{"formula": "Ti2HfC3 (titanium hafnium carbide)", "sg": "I4/mmm", "xc": "GGA-PBEsol", "bulk modulus K [GPa]": 254}
{"formula": "LaAg3B2 (lanthanum silver boride)", "sg": "P6/mmm", "xc": "PET-MAD-S 1.6 (machine-learned potential)", "bulk modulus K [GPa]": 111}
{"formula": "NbZrRuC (niobium zirconium ruthenium carbide)", "sg": "P-6m2", "xc": "GGA-PBEsol", "bulk modulus K [GPa]": 222}
{"formula": "HfNbN2 (hafnium niobium nitride)", "sg": "P-6m2", "xc": "LDA", "bulk modulus K [GPa]": 327}
{"formula": "zircon-type LuPO4", "case": "at 6 GPa", "xc": "GGA-PBEsol", "bulk modulus K [GPa]": 189, "measured": "LuPO4 (I41/amd) at ambient pressure: bulk modulus = 169.3 GPa (Hill average of elastic constants measured by Brillouin scattering)"}
{"formula": "Li3Sb (lithium antimonide)", "sg": "Fm-3m", "case": "+0.8% uniaxial strain along [110]", "xc": "GGA-PBEsol", "bulk modulus K [GPa]": 33}
{"formula": "SiGe", "sg": "P-3m1", "xc": "GGA-PBEsol", "bulk modulus K [GPa]": 81}
{"formula": "O3-NaRhO2", "sg": "R-3m", "xc": "PET-OMAD-S (machine-learned potential)", "bulk modulus K [GPa]": 124}
{"formula": "BaCd2Sb2 (barium cadmium antimonide)", "sg": "P-3m1", "xc": "PET-OMAD-S (machine-learned potential)", "bulk modulus K [GPa]": 40}
{"formula": "Li4Br3Cl", "sg": "Pm-3m", "xc": "GGA-PBEsol", "bulk modulus K [GPa]": 30}
{"formula": "SrGaGeH", "sg": "P3m1", "xc": "PET-OMAD-S (machine-learned potential)", "bulk modulus K [GPa]": 49}
{"formula": "layered LiRhO2", "case": "-1% biaxial strain in the (0001) plane", "xc": "GGA-PBEsol", "bulk modulus K [GPa]": 137}